2H-S2W, -0.75% [11-20] uniaxial strain | GFN1-xTB (tight binding) (remark: doubtful: it relaxed to a cell whose proportions differ from the given one's by over 8%) | hole eff. mass (directional harmonic avg.): 0.651 mₑ | E(ε) − E(0): 0.607 meV per atom | σ (uniaxial, tension positive): -1.514 GPa; vs measured: S2W (single layer, P63/mmc): hole mass = 0.4 m_e (monolayer, film, 110 K, ARPES)
As2BaCuRu [I-4m2], +2% [001] uniaxial strain | SevenNet-0 (machine-learned potential) | cell volume per atom: 21.8 Å³/atom
Ni3S2 [R32], -1.5% biaxial strain in the (0001) plane | LDA (VWN) | DOS within ~0.2 eV of EF: 0.407 states/eV per atom
Sn4S5Se3 [Cm] | PBE+D3(BJ) | cell volume per atom: 23.7 Å³/atom
AlAsGaN [P3m1], +1.5% [0001] uniaxial strain | PET-OMat-S (machine-learned potential) | cell volume per atom: 16.6 Å³/atom
Ga8NaPd [C2/m] | DFT (PBEsol) (remark: doubtful) | DOS within ~0.2 eV of EF: 0.296 states/eV per atom
Sn4Se5Te3 [Pm] | rev-vdW-DF2 | ΔHf: -0.20 eV/atom
SnSi5C6 [P3m1], -3% biaxial strain in the (0001) plane | DFT (PBE) (remark: doubtful) | E(ε) − E(0): 34.70 meV per atom
In2SnTi12Tl [P-6m2] | rev-vdW-DF2 (remark: doubtful: the average over energy may be far from the value at the Fermi level itself, and can even change the other way) | DOS within ~0.4 eV of EF: 1.211 states/eV per atom
CoCrFe2 [I4/mmm] | MACE-MPA-0 (machine-learned potential) | Hill shear modulus: 52.58 GPa | Young's modulus E in the Hill approximation: 136.9 GPa | Poisson's ratio νH in the Hill approximation: 0.302 | polycrystalline longitudinal sound velocity: 4.720 km s⁻¹ | transverse acoustic velocity vT in polycrystalline form: 2.515 km s⁻¹ | Debye temperature (elastic): 374.8 K
Sn5Ge4C [R3m] | r2SCAN+SOC (remark: doubtful: it includes the strain energy of another functional's geometry) | ΔHf: 0.35 eV/atom
D022 Al3Ta, -2% [001] uniaxial strain | vdW-DF-C09 | DOS within ~0.2 eV of EF: 0.151 states/eV per atom | average Fermi velocity: 3.387 10⁵ m/s | E(ε) − E(0): 5.375 meV per atom | σ (uniaxial, tension positive): -5.502 GPa
CoRhIr2Cu2 [Pmm2] | DFT (PBEsol) | DOS within ~0.2 eV of EF: 1.212 states/eV per atom | spin polarization around the Fermi energy: 0.53 % | maximum atom-resolved spin moment: 1.536 μ_B
Fe2NiPt [Cmmm] | EAM (force field) | Hill shear modulus: 49.34 GPa | Young's modulus E in the Hill approximation: 135.1 GPa
Hf3ZrO8 [Cmmm], at 5 GPa | DFT (PBE) | theoretical lowest direct band-gap energy E_dir: 3.519 eV
LiO3Ta [P4/mbm] | hybrid DFT (HSE06) | theoretical Eg: 3.84 eV; vs measured: LiO3Ta (R3c): band gap = 4.8 eV